Crystal & Space group & Case & Theory & Remark & Result & experimental value \\
\hline
Ba3Ta4O12 & Im-3m & Sb substituting for Ta, 1 in 8 & PBEsol & - & substitution energy 5.16 eV & - \\
rocksalt zirconium(III) nitride & - & - & PBEsol & - & average volume per atom 11.8 Å^3/atom & volume 11.99 Å³/atom (diffraction) \\
InAlO$_3$ & - & slab cut parallel to the (100) plane, about 10 Å thick (on the ordered crystal's own axes) & MS-PBEl & - & E$_{vac}$ − E$_{VBM}$ 6.73 eV & - \\
HfTe & No. 129 & - & rev-vdW-DF2 & - & average DOS within approximately ±0.4 eV of the Fermi level 0.673 states/eV per atom; shear modulus (VRH average) 34.88 GPa; isotropic Young's modulus in the Voigt–Reuss–Hill (VRH) scheme 85.36 GPa; single-crystal elastic constant C11 149.4 GPa; single-crystal elastic constant C12 81.86 GPa; single-crystal elastic constant C13 24.63 GPa & - \\
MoWMnAl & No. 216 & - & LDA & - & average DOS within approximately ±0.4 eV of the Fermi level 1.052 states/eV per atom; maximum local spin moment 0.000 μB & - \\
WTi5C4Si2 & P3m1 & neutral Ti vacancy (site 5 of 5), 48-atom cell & HISS & - & average DOS within approximately ±0.4 eV of the Fermi level 0.250 states/eV per atom & - \\
YMnGeO$_5$ & No. 2 & In at the Ge position, 1 in 4 & PBEsol & - & substitution energy 1.42 eV & - \\
Hf$_6$VAs$_2$ (10$\bar{1}$0) & No. 189 & 12.7 Å film & r2SCAN+SOC & - & vacuum work function 3.69 eV & - \\
Nb$_2$GaN & No. 194 & neutral Nb-on-Ga antisite, 32-atom cell, from the pure elements & r²SCAN & doubtful: it relaxed to a cell whose proportions differ from the given one's by over 8% & formation enthalpy 1.20 eV & - \\
LaNiAu$_2$ (010) & No. 63 & 14.6 Å film & r2SCAN+rVV10 & - & vacuum work function 2.71 eV & - \\
SnPtS$_3$Se & No. 8 & neutral Sn-on-Pt antisite, 36-atom cell, from the pure elements & r2SCAN+D3(BJ)-ATM & - & formation enthalpy -0.29 eV & - \\
Hf5Ti3C8 & Cm & N substituting for C (site 4 of 8), 1 in 24 & HISS & - & average DOS within approximately ±0.4 eV of the Fermi level 0.085 states/eV per atom & - \\
Zr$_2$Cu$_3$Al & No. 69 & - & r2SCAN-L & doubtful: it includes the strain energy of another functional's geometry & E$_{form}$ -0.24 eV/atom & - \\
V$_5$Al$_3$ (100) & No. 119 & 9.2 Å film & HSE06 & - & computed band gap 0.00 eV & - \\
HfTi$_2$N$_2$ (100) & No. 71 & 6.2 Å film & HSE06 & - & computed band gap 0.00 eV & - \\
Sr3V2O8 & C2 & - & PBEsol & - & average volume per atom 13.8 Å^3/atom & Sr3V2O8 (R-3m): volume 14.10 Å³/atom (diffraction) \\
La$_2$NBi (100) & No. 129 & 9.5 Å film & BLYP & - & electron affinity (EA) 1.72 eV & - \\
Zr2Ti3Si4 & P21/c & - & HSE06 & - & average DOS within approximately ±0.4 eV of the Fermi level 0.467 states/eV per atom & - \\
Pd2AsTe & P21/c & (010) surface, 12.9 Å film & AM05 & - & vacuum work function 4.78 eV & - \\
Rh$_2$PtIn & No. 139 & Cd at the In position, 1 in 8 & r²SCAN & - & average DOS within approximately ±0.4 eV of the Fermi level 1.058 states/eV per atom & - \\
Ga4NP2As & Cm & (010) surface, 7.4 Å film & HSE06 & - & electron affinity (EA) 3.60 eV & - \\
CrPt$_5$ & No. 8 & - & PET-OMat-S (machine-learned potential) & - & K$_0$ 199 GPa & - \\
InAl3PAs3 & R3m & - & RS-DDH & - & computed max. energy gap near E$_F$ 2.120 eV; computed HOMO-LUMO gap 2.120 eV & - \\
ordered Rb$_{0.5}$K$_{0.5}$InSbH & No. 6 & - & HSE06 & - & computed band gap 1.41 eV & - \\